DFT results

compound, symmetry, case, lab value, theory, remark, result
PtNiGeSi, Pmn2_1, "(100)-oriented surface, film 7.1 angstroms in thickness", -, PBE, -, work function Φ 4.73 eV
In2Ga2SSe3, P3m1, "Ge on the Ga site (site 2 of 2), 1/8 substitution", -, r2SCAN+rVV10, -, energy of substitution 1.72 eV
Bi2Sb4Se2Te7, Cm, -, -, PBE+D3(BJ), doubtful: the gap is so narrow that the bands may be crossed or inverted, computed electronic band gap 0.05 eV
MgTiO3 (magnesium titanium oxide), C2/m, "(001)-oriented surface, film 17.8 angstroms in thickness", -, PBE, -, average nearest-neighbor distance 1.914 Å; distance between the top and bottom atomic planes of the slab 16.46 Å; shortest interatomic distance d_min 1.806 Å
ZrSiSe, P4/nmm, -, "a = 3.63 Å (tetragonal), density = 5.98 g/cm³ (tetragonal, X-ray density)", r2SCAN, -, cell length a 3.631 Å; lattice constant c 8.471 Å; mass per unit volume 5.897 g cm⁻³; average nearest-neighbor distance 2.697 Å; shortest interatomic distance d_min 2.567 Å
hcp Pd, P6_3/mmc, -, -, r2SCAN, doubtful, electronic density of states near the Fermi level (within about 0.4 eV) 1.621 states/eV per atom
Cu3In2AlO6 (copper indium aluminum oxide), C2/m, "neutral In vacancy, simulation box of 36 atoms", -, r2SCAN, -, total magnetic moment per cell 3 μB; largest local magnetic moment (spin contribution) 0.292 μB
TaMoTe3Se, -, sheet, -, PBEsol, -, enthalpy of mixing from the two-dimensional end members TaMoTe4 and TaMoSe4 of the same structure type 17.75 meV per atom
alpha-LiAlO2, R-3m, -, -, HSEsol, -, computed maximum gap around the Fermi energy 8.269 eV; computed E_LUMO − E_HOMO 8.269 eV
CdSnP2 (cadmium tin phosphide), P3m1, "(11-20)-oriented surface, film 4.1 angstroms in thickness", "CdSnP2 (chalcopyrite, I-42d): electron affinity = 4.41 eV", WC, -, E_vac − E_CBM 3.99 eV
Ta-Mo compound Ta6Mo, C2/m, "(001)-oriented surface, film 14.5 angstroms in thickness", -, r2SCAN, doubtful: it includes the strain energy of another functional's geometry, surface energy per unit area 2.98 J m-2
InAlN2, P3m1, -, -, PBEsol, -, cell length a 3.307 Å; lattice constant c 5.449 Å; mass per unit volume 5.464 g cm⁻³; average nearest-neighbor distance 1.953 Å; shortest interatomic distance d_min 1.866 Å
RbAsF6, R-3, "neutral F vacancy, 24-atom cell", -, HSE06@PBE, -, computed maximum gap around the Fermi energy 3.528 eV; computed E_LUMO − E_HOMO 2.369 eV; total magnetic moment per cell 1 μB; largest local magnetic moment (spin contribution) 0.256 μB
3R-MoTe2, R3m, "sheet, 2 layers", "MoTe2 (P63/mmc): smallest direct gap = 1.06 eV (roughly, as the A exciton's energy, at an unstated temperature, by spectroscopic ellipsometry, on exfoliated multilayer flakes)", PBE0@PBE, -, computed min. direct gap 2.100 eV
PdSeS, Pca2_1, "(010)-oriented surface, film 17.1 angstroms in thickness", "bulk PdSeS (alloy, Pbca): band gap = 0.65 eV", HSE06+D3(BJ)-ATM, -, computed min. direct gap 0.758 eV
MoO2Br2, -, sheet, -, HSEsol, -, E_vac − E_VBM 7.81 eV